Calculated properties

With B1WC, we obtain for GaAl3As3Sb (P3m1) a volume of 24.0 Å³ per atom.

Calculations on LiNiTe2 (R-3m) with AM05 yield a ΔE_f of -0.38 eV/atom.

With WC, we obtain for Sc₂NiPd intermetallic (P4/mmm) (remark: doubtful) a DOS within ~0.2 eV of E_F of 0.617 states/eV per atom.

With HSEsol+SOC, we obtain for YNbO₄ (yttrium orthoniobate) (P2/c) a calculated energy gap of 4.93 eV. When YNbO4 (monoclinic fergusonite, C2/c) is measured, the band gap is 4.55 eV (powder, UV-vis diffuse reflectance).

With HISS, we obtain for the calcium magnesium thallium iodide CaMgTl₂I₆ (Pm) a calculated energy gap of 3.77 eV.

Calculations on hexagonal tantalum diboride with PET-OMat-S (machine-learned potential) yield a volume of 9.2 Å³ per atom. As measured, it has a volume of 8.93 Å³/atom (diffraction).

With r²SCAN, we obtain for SnCd₃SSe₃ (R3m) (lattice parameters set to SnGe₃SSe₃ values) (remark: doubtful: it relaxed to a cell whose proportions differ from the given one's by over 8%) a calculated energy gap of 0.00 eV.

With WC, we obtain for the platinum copper antimonide PtCuSb₂ (P3̄m1) a DOS within ~0.2 eV of E_F of 0.352 states/eV per atom and an average Fermi velocity of 7.754 10⁵ m/s.

Calculations on Mg₂AgZn₂Hg intermetallic (C2/m) with PET-OMat-S (machine-learned potential) (remark: without LO-TO splitting) yield a highest optical phonon frequency at Γ of 244 1/cm.

With HSE06, we obtain for Zr3C (Immm) a calculated energy gap of 0.00 eV.

Calculations on PbZnSeTe (R3m) with B3LYP+SOC yield a calculated energy gap of 1.22 eV.

Calculations on PbSbO₂F (P2₁/m) with HSE06 yield a lowest zone-center optical phonon frequency (negative if imaginary) of 37.09 1/cm.